Calculated properties

We ran PBE0 on the neutral V_O defect in HgAg2O4 in I41/a (calculated in a cell of 28 atoms) and found that its calculated largest energy gap near the Fermi level is 1.274 eV and its calculated energy gap between occupied and unoccupied states is 1.274 eV. We ran evGW0@r2SCAN on ordered TlAl0.5Ga0.5Se2 in I-42m and found that its calculated energy band gap is 1.23 eV. We ran PET-MAD-S 1.6 (machine-learned potential) on CrB-type GaSc and found that its mean atomic volume is 20.0 Å3/atom. Experiment gives it a volume of 19.98 Å³/atom (diffraction). When the neutral N_C defect in CoLiCs2C6N6 in Fm-3m (supercell size: 32 atoms, reference: pure elements) is calculated with MACE-MPA-0 (machine-learned potential), the energy of formation is -0.03 eV. We ran optB88-vdW on Ga4Pt4La3 in Immm (remark: doubtful: it includes the strain energy of another functional's geometry) and found that its heat of formation is -0.94 eV per atom. When the neutral Zn_i defect in AlZnMg6 in C2/m (calculated in a cell of 32 atoms) is calculated with SCAN, the DOS within ~0.4 eV of EF is 0.369 states/eV per atom. When In2IrBa in R3m is calculated with HSEsol, the calculated energy band gap is 0.00 eV. We ran r2SCAN on AuBa2Sb in P4/mmm and found that its a-axis length is 5.809 Å and its c-axis length is 4.200 Å. We ran PBEsol on the neutral V_Ta defect (next to 8 W) in ordered TaW0.75Mo0.25 in Pmmm (calculated in a cell of 32 atoms) (remark: doubtful: the average over energy may be far from the value at the Fermi level itself, and can even change the other way) and found that its DOS within ~0.4 eV of EF is 0.797 states/eV per atom. When the neutral Cu_i defect in HgAcO6I in P312 (supercell size: 27 atoms, reference: pure elements) is calculated with LAK (remark: doubtful: it includes the strain energy of another functional's geometry), the energy of formation is 2.43 eV. We ran r2SCAN on Sc3NiCu2 in Cmmm and found that its a-axis length is 4.535 Å, its length of lattice vector b is 13.56 Å and its c-axis length is 3.216 Å. We ran r2SCAN+D3(BJ) on the Sc_Ti defect (14-fold site) in omega-phase titanium (on 1 of 36 sublattice sites) and found that its ΔE_sub is 0.27 eV.